1. C15 ScAl2: r2SCAN meta-GGA (remark: without LO-TO splitting) top zone-centre optical mode 474 1/cm
2. SnPtSe4, sheet, +2.4% uniaxial strain in its plane, at right angles to a shortest lattice vector, other dimensions held: PET-OMAD-S+D3(BJ) (machine-learned potential) (remark: without LO-TO splitting) top zone-centre optical mode 231 1/cm
3. VO2 in I41/amd, No. 141: DFT (PBE) (remark: without LO-TO splitting) top zone-centre optical mode 586 1/cm [measured: VO2 (low-temperature phase, P21/c): highest zone-centre phonon 710 cm⁻¹ (infrared-active, E perpendicular to a_m, infrared spectroscopy)]
4. K2PtC2 in P-3m1, +2% uniaxial strain along [11-20]: DFT (PBE) (remark: without LO-TO splitting) top zone-centre optical mode 1780 1/cm [measured: unstrained K2PtC2 (P-3m1): highest zone-centre phonon 1840 cm⁻¹ (powder, Raman)]
5. AlIn3As4 in P-43m, on the lattice of AlIn3P4: PET-OMat-S (machine-learned potential) (remark: without LO-TO splitting) top zone-centre optical mode 368 1/cm
6. rhombohedral GaLaO3 in R-3c, No. 167, +2.4% biaxial strain parallel to (0001): r2SCAN meta-GGA (remark: without LO-TO splitting) top zone-centre optical mode 670 1/cm
7. KScO2 in R-3m, +1.5% uniaxial strain along [1-100]: DFT (PBEsol) (remark: without LO-TO splitting) top zone-centre optical mode 515 1/cm
8. Zn6SSe5 in Cm, No. 8: PET-OMAD-S+D3(BJ) (machine-learned potential) (remark: without LO-TO splitting) top zone-centre optical mode 313 1/cm
9. In2AlBi3 in P3m1, No. 156: SevenNet-0 (machine-learned potential) (remark: without LO-TO splitting) top zone-centre optical mode 215 1/cm
10. MgBr2, freestanding sheet: PET-OMat-S (machine-learned potential) (remark: without LO-TO splitting) top zone-centre optical mode 319 1/cm
11. Sn4Ge9C3 in P3m1, No. 156: PET-OMAD-S (machine-learned potential) (remark: without LO-TO splitting) top zone-centre optical mode 620 1/cm
12. wurtzite CdSe, +1.2% biaxial strain parallel to (0001): r2SCAN meta-GGA (remark: without LO-TO splitting) top zone-centre optical mode 183 1/cm
13. InAlPAs in P3m1, -0.8% biaxial strain in the (0001) plane: GFN1-xTB (tight binding) (remark: without LO-TO splitting) top zone-centre optical mode 399 1/cm
14. CuInV2O6 in P4/mmm, No. 123: PET-OMat-S (machine-learned potential) (remark: without LO-TO splitting) top zone-centre optical mode 786 1/cm
15. ordered AlP0.5Sb0.5 in R3m, No. 160, (0001) plane strained biaxially by +1%, remaining dimensions unchanged: DFT-LDA (remark: without LO-TO splitting) top zone-centre optical mode 413 1/cm
16. ordered Cd0.5Hg0.5S in P-4m2, No. 115: CHGNet 0.3.0+D3(BJ) (machine-learned potential) (remark: without LO-TO splitting) top zone-centre optical mode 319 1/cm
17. LiTaS3 in R3c, No. 161: r2SCAN meta-GGA (remark: without LO-TO splitting) top zone-centre optical mode 464 1/cm
18. cubic perovskite SrSnO3: rigid-ion Morse (force field) (remark: without LO-TO splitting) top zone-centre optical mode 722 1/cm
19. TiN, (001) plane strained biaxially by -4.5%, remaining dimensions unchanged: MEAM (force field) (remark: without LO-TO splitting) top zone-centre optical mode 590 1/cm
20. Al2S3 in R-3c, No. 167: PET-MAD-S 1.6 (machine-learned potential) (remark: without LO-TO splitting) top zone-centre optical mode 426 1/cm
21. MoSeTe, freestanding sheet, in-plane strain: +1.2%, biaxial: DFT (PBEsol) (remark: without LO-TO splitting) top zone-centre optical mode 324 1/cm
22. Co2PdNiGe4 in Pm, No. 6: PET-OMat-S (machine-learned potential) (remark: without LO-TO splitting) top zone-centre optical mode 286 1/cm
23. CuPt-ordered In2PAs in R3m, +1% uniaxial strain along [0001]: r2SCAN meta-GGA (remark: without LO-TO splitting) top zone-centre optical mode 300 1/cm
24. Sr2ZrSnO6 in C2/m, No. 12: MACE-MPA-0 (machine-learned potential) (remark: without LO-TO splitting) top zone-centre optical mode 716 1/cm
25. TiS2 in P-3m1, No. 164, (0001) plane strained biaxially by +3%, remaining dimensions unchanged: GFN1-xTB (tight binding) (remark: doubtful: it relaxed to a cell whose proportions differ from the given one's by over 8%; without LO-TO splitting) top zone-centre optical mode 297 1/cm
26. Ru2NiAl in Fm-3m, No. 225, P = 6 GPa: DFT (PBEsol) (remark: without LO-TO splitting) top zone-centre optical mode 364 1/cm
27. TiMo3CN3 in P3m1, No. 156: PET-OMAD-S (machine-learned potential) (remark: without LO-TO splitting) top zone-centre optical mode 696 1/cm
28. LiAg2 in P-3m1: DFT (PBEsol) (remark: without LO-TO splitting) top zone-centre optical mode 358 1/cm
29. Pt2InSb in Pmn21: PET-OMAD-S (machine-learned potential) (remark: without LO-TO splitting) top zone-centre optical mode 195 1/cm
30. α-GeTe in R3m, +2.25% biaxial strain in the (0001) plane, other dimensions held: DFT-LDA (remark: without LO-TO splitting) top zone-centre optical mode 115 1/cm [measured: unstrained GeTe (R3m): highest zone-centre phonon 123 cm⁻¹ (Raman)]
31. GaNbO4 in Cmmm, No. 65: DFT (PBE) (remark: without LO-TO splitting) top zone-centre optical mode 775 1/cm
32. MgZnO2 in I-42d: DFT (PBEsol) (remark: without LO-TO splitting) top zone-centre optical mode 546 1/cm